| Compound | Symmetry | Case | Method | Remark | Theoretical lowest direct bandgap [eV] | experimental value |
|---|---|---|---|---|---|---|
| skutterudite CoAs3 | Im-3 | - | PBE0 | - | 1.19 | band gap 0.25 eV (thermal gap, approximate) |
| cubic CsSnCl3 | Pm-3m | - | DFT-PBE | - | 1.01 | band gap 2.83 eV (cubic perovskite, powder, 300 K, UV-visible diffuse reflectance) |
| TlGaTe2 | I4/mcm | - | DFT-HSE06 | - | 1.01 | - |
| K3Nb2AsSe11 | Cc | based on the r²SCAN-rVV10 crystal structure | LC-ωPBE | - | 6.58 | - |
| AgAsSe2 | R-3m | - | DFT-HSE06 | - | 1.18 | AgAsSe2 (rocksalt (B1), Fm-3m): band gap 0.9 eV |
| K3Ta2AsS11 | Cc | - | HSE06, corrected for spin-orbit coupling | - | 2.87 | optical gap 2.21 eV (powder, electronic absorption spectroscopy) |
| CsTmZnTe3 | Cmcm | - | HSE06, corrected for spin-orbit coupling | 4f levels left out | 1.91 | - |
| Ga2SnGeS6 | Fdd2 | based on the r²SCAN-rVV10 crystal structure | DFT-HSE06 | - | 2.19 | - |